crystal & space group & case & experimental value & method & remark & result \\
\hline
rock-salt lithium iodide & - & - & static permittivity = 16.85 & HSE06+D3 & - & static dielectric constant 12.5 \\
cubic BaSnO3 & Pm-3m & on the r2SCAN structure & smallest direct gap = 3.5 eV (single crystal, onset of direct absorption, approximate, ellipsometry) & evGW0 & - & calculated least direct gap 3.64 eV \\
InBa2SbSe5 & Cmc21 & - & - & PBE0 & - & calculated least direct gap 2.69 eV \\
NiLaO2 & P4/mmm & - & - & PBE0 & - & isotropic shear modulus 68.9 GPa; isotropic Young's modulus 180 GPa; isotropic Poisson's ratio 0.308; elastic constant C11 323 GPa; elastic constant C12 141 GPa; elastic constant C13 58.5 GPa \\
potassium hexaboride & Pm-3m & - & - & revTPSS & - & formation energy -0.03 eV/atom \\
ZnDyCsTe3 & Cmcm & cell and ions relaxed in r2SCAN+rVV10 & band gap = 2.12 eV (orthorhombic, approximate) & mBJ & 4f levels left out & calculated least direct gap 2.09 eV \\
calcium iodide & P-3m1 & cell and ions relaxed in r2SCAN+rVV10 & cohesive energy = 227.5 kcal/mol (298 K) & AFQMC & - & cohesive energy 3.42 eV per atom \\
K2CuIn3Se6 & C2/c & - & - & r²SCANh & - & calculated least direct gap 1.79 eV \\
PtCe & Cmcm & - & - & BLYP & in its own antiferromagnetic order & magnetic moment 0.00 μB/atom \\
chalcopyrite FeAgSe2 & I-42d & based on the r2SCAN crystal structure & - & LC-ωPBE & - & calculated least direct gap 6.30 eV \\
YAB (YAB) & - & - & - & HSE06+D3 & - & formation energy -3.01 eV/atom \\
ZrSeS & P3m1 & - & - & optB88-vdW & - & formation energy -1.54 eV/atom \\
zinc-blende copper(I) iodide & - & - & bulk modulus = 35.5 GPa & HSEsol & - & bulk modulus 44 GPa \\
chromium germanium carbide MAX phase & P63/mmc & - & - & PBE & - & elastic constant C33 330 GPa; elastic constant C44 95.0 GPa; elastic constant C66 77.4 GPa \\
monoclinic thallium gallium diselenide & - & - & band gap = 1.93 eV (indirect) & BEEF-vdW & - & calculated band gap 1.45 eV \\
NaInSe2 & R-3m & - & volume = 23.79 Å³/atom (diffraction) & HSE06 & - & volume 24.1 Å³/atom \\
tetragonal scheelite bismuth vanadate & I41/a & - & - & PBE+U & - & electronic permittivity 6.91 \\
cristobalite-type boron phosphate & - & - & a = 4.34, c = 6.65 Å (tetragonal, ordered low-cristobalite superstructure, 293 K, powder X-ray diffraction with LaB6 standard) & revPBE+D3 & - & lattice constant a 4.328 Å; lattice constant c 6.710 Å \\
chalcopyrite-type zinc tin antimonide & - & - & - & PBE & - & volume 32.7 Å³/atom \\
MnAl2O4 spinel & Fd-3m & - & a = 8.205 Å (spinel) & RPBE & - & lattice constant a 8.339 Å \\
Heusler SnTiRu2 & Fm-3m & - & - & LAK & - & volume 15.9 Å³/atom \\
scheelite-type zirconium germanate & - & - & - & optB86b-vdW & - & elastic constant C33 311 GPa; elastic constant C44 74.3 GPa; elastic constant C66 95.1 GPa \\
trippkeite (copper(II) metaarsenite) & - & - & volume = 14.65 Å³/atom (diffraction) & PBEsol & - & volume 15.0 Å³/atom \\
hexagonal Mn5Si3 & P63/mcm & - & ordered moment = 2.3 μB (for Mn, the largest of the sites' moments) & BEEF-vdW & - & spin moment of Mn 2.86 μB \\
Os2CsO6 & Fd-3m & - & - & r²SCANh & - & magnetic moment 0.01 μB/atom \\
L12 Rh3Ta & - & - & a = 3.86 Å & rev-vdW-DF2 & - & lattice constant a 3.871 Å \\
Heusler SnVFe2 & - & - & a = 5.959 Å (diffraction) & r²SCAN+D4 & - & lattice constant a 6.019 Å \\
sodium molybdate & Fd-3m & - & volume = 13.50 Å³/atom (298 K, diffraction) & SCAN & - & volume 13.1 Å³/atom \\
InSb2Se4Br & C2/m & - & band gap = 1.35 eV (UV-vis diffuse reflectance) & r²SCAN+rVV10, corrected for spin-orbit coupling & - & calculated band gap 1.21 eV \\
Mn2BaSb2 & I4/mmm & - & - & BEEF-vdW & in its own antiferromagnetic order & magnetic moment 0.00 μB/atom \\
zirconium dodecaboride & Fm-3m & - & C11 = 443 GPa (low-temperature measurement), C12 = 129 GPa (low-temperature measurement) & LAK & - & isotropic shear modulus 226 GPa; isotropic Young's modulus 517 GPa; isotropic Poisson's ratio 0.141; elastic constant C11 465 GPa; elastic constant C12 127 GPa; elastic constant C13 127 GPa \\
aluminum hydride & R-3c & - & formation enthalpy = -12 kJ/mol (298 K, calorimetry) & HSE06 & - & formation energy -0.04 eV/atom \\